Calculated properties

Sc2ZnGeO6 (space group R3) / SevenNet-0 (machine-learned potential) (remark: without LO-TO splitting) / highest zone-center phonon frequency: 636 cm⁻¹
ScIn₂AlN₄ (space group R3̄m, No. 166), +2.4% (0001) biaxial strain / OFR2 / volume: 12 Å³ per atom
In₂Al₃As₃P₂ (space group R3m, No. 160) / HSE06 / volume: 24 Å³ per atom
Ca₄N₂Se (space group Cmcm, No. 63) / HSE06 / calculated smallest direct gap: 1.918 eV
germanium-III, +3.38% [110]/[001] shear strain / TASK / calculated band gap: 1.0 eV
scheelite lutetium orthovanadate, -0.5% (110) biaxial strain / HSE06 / calculated band gap: 4.1 eV [measured: unstrained LuVO4 (I41/amd): band gap = 3.79 eV (normal-incidence reflectance maximum)]
Ga3AlN3As (space group P3m1) / r2SCAN / lattice constant a: 3.351 Å / lattice constant c: 11.24 Å / density: 5.362 g/cm³ / mean distance to the nearest neighbour: 1.987 Å
Na₄BrCl₃ (space group Amm2, No. 38) / r2SCAN / mean electronic relative permittivity: 2.046 / long-wavelength refractive index (mean over directions): 1.430
ZnHgSn₂As₄ (space group I4̄, No. 82) / MACE-MPA-0 (machine-learned potential) / transverse speed of sound in a polycrystal: 1.698 km/s / elastic Debye temperature: 187.6 K
Hg₃Zn₃Se₅Te (space group P3m1, No. 156) / HSE06 / mean electron effective mass: 0.06 electron masses
NbVAu₂ (space group P4/mmm, No. 123), -1.5% (110) biaxial strain / HSE06 / calculated band gap: 0.0 eV
Hf₂Co (space group P3̄m1, No. 164) / PBEsol / lowest optical phonon at the zone centre (negative if imaginary): -91.01 cm⁻¹
MgZnO₂ (space group P3̄m1, No. 164), +1% strain applied along the [0001] axis / PBEsol / volume: 10 Å³ per atom
Ti2SiO (space group R3m) / HSE06 (remark: without LO-TO splitting) / highest zone-center phonon frequency: 517 cm⁻¹
Cd2HfSnO6 (space group R3), +3% biaxial strain in the (0001) plane / PBEsol / static dielectric constant: 29
Au₃Ge (space group Pm3̄m, No. 221) / LDA / density of states within about 0.2 eV of the Fermi level: 0.279 states/eV per atom / shear modulus (Hill average): 14.03 GPa / Young's modulus (Hill average): 40.86 GPa / elastic constant C11: 164.0 GPa / elastic constant C12: 149.7 GPa / elastic constant C44: 22.03 GPa
LaMoN₂ (space group P4/mmm, No. 123) / vdW-DF-C09 / lowest optical phonon at the zone centre (negative if imaginary): 167.2 cm⁻¹
zinc-blende beryllium selenide (space group F4̄3m, No. 216), +3.38% [001]/[110] shear strain / r2SCAN / mean distance to the nearest neighbour: 2.217 Å / shortest distance from Se to its first shell of neighbours: 2.217 Å / longest distance from Se to its first shell of neighbours: 2.259 Å
Ta₃Cu₂ (space group I4/mmm, No. 139) / HSE06 / density of states within about 0.2 eV of the Fermi level: 0.435 states/eV per atom / shear modulus (Hill average): 74.95 GPa / Young's modulus (Hill average): 198.5 GPa / elastic constant C11: 254.2 GPa / elastic constant C12: 172.1 GPa / elastic constant C13: 137.4 GPa
TaWN (space group P31m, No. 157), cell parameters taken from TaNbN / PBEsol / density of states within about 0.2 eV of the Fermi level: 0.504 states/eV per atom
Sn₅Pb₃Si₂ (space group Cm, No. 8) / LDA / formation energy: 0.2 eV per atom
LaLiSTe (space group R3̄m, No. 166), -0.75% (101̄0) biaxial strain / r2SCAN / volume: 28 Å³ per atom
HfVInC (space group P3̄m1, No. 164) / PBEsol / volume: 15 Å³ per atom
TiPtS₂Se₂ (space group P3̄m1, No. 164), under an applied pressure of 3 GPa / rVV10 / density of states within about 0.2 eV of the Fermi level: 0.240 states/eV per atom
CaNiBN (space group P4/nmm, No. 129) / PBEsol / bulk modulus: 140 GPa
SrYAgSe₃ (space group Cmcm, No. 63) / HSE06 / calculated band gap: 2.2 eV
PdAl₂ (space group Fm3̄m, No. 225) / PBEsol / volume: 17 Å³ per atom
copper(I) tetrachloroaluminate (CuAlCl₄) (space group C2, No. 5) / PBEsol+D3(BJ)-ATM / highest zone-centre vibration of the computed cell: 494.7 cm⁻¹
Mg₃YZn₄ (space group P4/mmm, No. 123) / r2SCAN / density of states within about 0.2 eV of the Fermi level: 0.399 states/eV per atom
NaCd₂AlSe₃S (space group Cm, No. 8) / r2SCAN+rVV10 / calculated band gap: 2.0 eV
BaSrLaTaO₆ (space group Cm, No. 8) / OFR2 / formation energy: -3.2 eV per atom
Cr₅S₄ (space group I4/m, No. 87) / PBEsol (remark: not the ground state) / density of states within about 0.2 eV of the Fermi level: 0.907 states/eV per atom / spin polarisation near the Fermi level: 13.92 % / shear modulus (Hill average): 90.15 GPa / Young's modulus (Hill average): 220.5 GPa / elastic constant C11: 219.1 GPa / elastic constant C12: 86.61 GPa